First-principles data

PET-OMAD-S (machine-learned potential) run on monoclinic barium molybdate [P2_1/m] finished: average volume per atom = 17 Å3/atom [expt.: BaMoO4 (I41/a): volume = 16.67 Å³/atom (298 K, diffraction)]
DFT-r2SCAN run on tetragonal Sc2HfZn [P4/mmm] finished: average DOS within approximately ±0.2 eV of the Fermi level = 0.912 states/eV per atom, Fermi-surface average of v_F = 2.458 10⁵ m/s
DFT-HSE06 run on rhombohedral tantalum diboride [R-3m] finished: theoretical E_gap = 0.0 eV [expt.: TaB2 (phase not stated): band gap = 0 eV (metallic, no gap)]
vdW-DF2 run on monoclinic Sb2SSeTe [P2_1/m] finished: E_f = -0.2 eV per atom
r2SCAN+D3(BJ)-ATM run on rhombohedral SrPtCuZn [R3m] finished: average DOS within approximately ±0.2 eV of the Fermi level = 0.353 states/eV per atom, Fermi-surface average of v_F = 6.568 10⁵ m/s
MS-B86bl run on tetragonal YCuInAl4 [P4/mmm] finished: average volume per atom = 19 Å3/atom
DFT-HSE06 run on monoclinic Ca4Pd4LiZn [C2/m] finished: average DOS within approximately ±0.2 eV of the Fermi level = 0.355 states/eV per atom
DFT-HSE06 run on trigonal RbFeO6Cl [P312] finished: frequency of the lowest Γ-point optical mode (negative values denote imaginary frequencies) = 69.21 cm-1
DFT-r2SCAN run on monoclinic Cs2NaRhI4Br2 [C2/m], using the Rb2NaRhI4Br2 cell parameters (remark: without LO-TO splitting) finished: highest optical phonon frequency at Γ = 233 cm-1
r2SCAN+rVV10 run on tetragonal In4N2PAs [I-4], +1.5% (001) biaxial strain finished: average volume per atom = 21 Å3/atom
HLE17 run on trigonal SrMg5Bi4 [P-3m1] finished: theoretical min. direct gap = 0.502 eV
TM run on tetragonal AgGa4AlS8 [P-42m] (remark: doubtful: the cell isn't fully relaxed) finished: average volume per atom = 21 Å3/atom